Computed values

Q: What does PBEsol give for B2 MgRh?
A: The mean atomic volume is 14.7 Å³/atom.
In experiments on it, the volume is 14.88 Å³/atom (diffraction).